Calculated properties

PBE+D3(BJ) run on Cl2 Fe2 O5 Sr3 (space group I4/mmm) finished: crystal density = 4.787 g/cc, mean distance to the closest neighbouring atom = 2.283 angstrom, lattice parameter along the a axis = 3.912 angstrom, cell length c = 23.83 angstrom, mean bond length between the Cl site and its 18 nearest neighbours = 3.419 angstrom; vs experimental value: a = 3.938, c = 23.69 Å (diffraction)
PBEsol run on K1 O3 Ta1 (space group Pm-3m), -0.8% biaxial strain parallel to (001) finished: crystal density = 7.100 g/cc, mean distance to the closest neighbouring atom = 2.147 angstrom, minimum first-shell coordination distance d_min of O = 1.979 angstrom, longest O bond length in the first coordination shell = 2.001 angstrom, ε_⊥ (normal to the (001) plane) = 0.280 %; vs experimental value: unstrained K1 O3 Ta1 (cubic perovskite, Pm-3m): density 7.022 g/cm³ (calculated from crystal structure)
PBE run on ScAlN2 (space group P3m1) finished: crystal density = 3.306 g/cc, mean distance to the closest neighbouring atom = 1.952 angstrom, lattice parameter along the a axis = 3.340 angstrom, cell length c = 5.196 angstrom, mean bond length between the Sc site and its 4 nearest neighbours = 2.065 angstrom
PBE+D3(BJ) run on Pt2 Se6 Zr1 (space group P-3m1) finished: crystal density = 8.225 g/cc, mean distance to the closest neighbouring atom = 2.575 angstrom, lattice parameter along the a axis = 3.742 angstrom, cell length c = 15.90 angstrom, mean bond length between the Zr site and its 6 nearest neighbours = 2.693 angstrom
PBE run on Al1 Ga2 N4 Sc1 (space group Pm) finished: crystal density = 4.565 g/cc, mean distance to the closest neighbouring atom = 1.948 angstrom, lattice parameter along the a axis = 5.247 angstrom, unit-cell edge length b = 3.267 angstrom, cell length c = 5.675 angstrom, conventional unit cell angle β = 90.37 deg
rev-vdW-DF2 run on Cd2 Se1 Sn1 Te2 (space group P3m1) finished: crystal density = 6.783 g/cc, mean distance to the closest neighbouring atom = 2.984 angstrom, lattice parameter along the a axis = 4.291 angstrom, cell length c = 10.41 angstrom, mean radius of the first coordination shell around the cadmium site = 2.986 angstrom
PBEsol run on Ca2 Ge1 O4 (space group P2₁/c) finished: crystal density = 3.640 g/cc, mean distance to the closest neighbouring atom = 1.915 angstrom, lattice parameter along the a axis = 5.835 angstrom, unit-cell edge length b = 8.270 angstrom, cell length c = 9.213 angstrom, conventional unit cell angle β = 117.2 deg; vs experimental value: Ca2 Ge1 O4 (α): density 3.62 g/cm³
rev-vdW-DF2 run on GaBNAs (space group P3m1) finished: crystal density = 4.945 g/cc, mean distance to the closest neighbouring atom = 2.094 angstrom, lattice parameter along the a axis = 2.655 angstrom, cell length c = 9.324 angstrom, mean bond length between the Ga site and its 9 nearest neighbours = 2.738 angstrom
PBE run on B2 MgY (space group Pm-3m) finished: crystal density = 3.420 g/cc, mean distance to the closest neighbouring atom = 3.293 angstrom, lattice parameter along the a axis = 3.802 angstrom, mean bond length between the Y site and its 8 nearest neighbours = 3.293 angstrom; vs experimental value: a = 3.8 Å (cubic, phase in as-cast multiphase Mg-Ca-Mn-Zr-Y alloy, XRD)
PBEsol run on Ba1 Sb2 Si1 (space group P3m1) finished: crystal density = 4.995 g/cc, mean distance to the closest neighbouring atom = 2.765 angstrom, lattice parameter along the a axis = 4.007 angstrom, cell length c = 9.778 angstrom, mean bond length between the Ba site and its 4 nearest neighbours = 3.434 angstrom
PBE+D3(BJ) run on Al4 S1 Se2 Te1 (space group P3m1) finished: crystal density = 3.507 g/cc, mean distance to the closest neighbouring atom = 2.473 angstrom, lattice parameter along the a axis = 3.772 angstrom, cell length c = 16.36 angstrom, mean bond length between the Al site and its 4 nearest neighbours = 2.499 angstrom
PBEsol run on CsRbTeI6 (space group F-43m), +3% uniaxial strain along [001] finished: crystal density = 4.702 g/cc, mean distance to the closest neighbouring atom = 3.181 angstrom, minimum first-shell coordination distance d_min of Te = 2.928 angstrom, longest Te bond length in the first coordination shell = 2.940 angstrom, average transverse strain = -0.893 %